DFT results

Compound  Symmetry  Method  Result  measured
CsSCN  Pnma  MS2  volume per atom 27.0 Å3/atom  volume 26.31 Å³/atom (diffraction)
Cu3Ba2O4Cl2  I4/mmm  DFT (PBEsol)  formation energy -1.57 eV per atom  -
NiLaO2  P4/mmm  MS2  formation energy -2.32 eV per atom  -
ZnCs2Ge3Se8  P212121  vdW-DF3-opt2  volume per atom 29.6 Å3/atom  volume 30.14 Å³/atom (293 K, diffraction)
α-TaBiO4  -  vdW-DF2  formation energy -2.52 eV per atom  -
In3CuK2Se6  C2/c  HSEsol  calculated energy gap 1.83 eV  -
KV2O13I3  Ima2  rev-vdW-DF2  formation energy -1.30 eV per atom  -
CeCo3B2  P6/mmm  r²SCAN0  formation energy -0.26 eV per atom  -